Calculated properties

compound, space group, system, observed, method, remark, mean electron effective mass [m_e]
TiSiC2, P3m1, -, -, DFT-PBEsol, doubtful, 0.26
NaInO₂, R3̄m, "-2.25% uniaxial deformation along [0001], cell otherwise fixed", -, GLLB-SC, -, 0.37
BInN₂, I4̄2d, -, -, DFT (LDA), -, 0.37
zinc-blende BP, -, 6 GPa, "BP (zincblende, F-43m) at ambient pressure: electron mass = 0.67 m_e (300 K)", DFT-PBE, -, 0.31
pyrite-type MgTe₂, -, -, -, DFT-PBEsol, -, 0.41
tetragonal PbTiO₃, P4mm, 10 GPa, -, GLLB-SC, doubtful, 0.85
CaMg₂Sb₂, P3̄m1, 3 GPa, -, DFT (LDA), -, 0.29
VFeP, F4̄3m, -, -, DFT (LDA), doubtful: the gap is so narrow that the bands may be inverted, 0.42
cubic SrF₂, Fm3̄m, -0.75% isotropic strain within the (110) plane, -, DFT-r2SCAN, -, 0.52
zinc-blende CdS, F4̄3m, -1.2% isotropic strain within the (001) plane, "unstrained CdS (hexagonal, P63mc): electron mass = 0.21 m_e", DFT-PBEsol, -, 0.11
Cs₃KH₄, Pm3̄m, -, -, DFT-PBEsol, -, 0.51
CdZnSSe, R3m, -, -, PW91, -, 0.10
rock-salt SrS, Fm-3m, +0.75% biaxial strain in the (001) plane, -, DFT-PBEsol, doubtful, 0.41
zinc-blende BeSe, F-43m, -, -, rSCAN, -, 0.34
ScInAl₂N₄, P4mm, with the lattice vectors of ScGaAl₂N₄, -, DFT-PBE, -, 0.25
In₃GaP₄, P4̄3m, -, -, LAK, -, 0.11
ZnTe, F-43m, -, electron mass = 0.12 m_e (weighted average over directions), PBE+D3(BJ), -, 0.08
zinc-blende BeS, F4̄3m, 6 GPa, -, PBE+D4, -, 0.35
wurtzite ZnS, P63mc, -3% biaxial strain in the (0001) plane, unstrained ZnS (P63mc): electron mass = 0.28 m_e (experimental value quoted from Madelung's 1992 compilation), PBEsol+D3, -, 0.18
NaO₃Br, R3m, -, -, DFT-PBE, -, 0.64
Zn4TeSe3, P-43m, -, -, DFT-PBEsol, -, 0.09
LiScS₂, R3̄m, 2 GPa, -, DFT (LDA), -, 0.49
KCuTe, P4/nmm, -, -, DFT (LDA), -, 0.31
HfSiC2, R3m, on the lattice of TiSiC2, -, DFT-PBE, doubtful, 0.46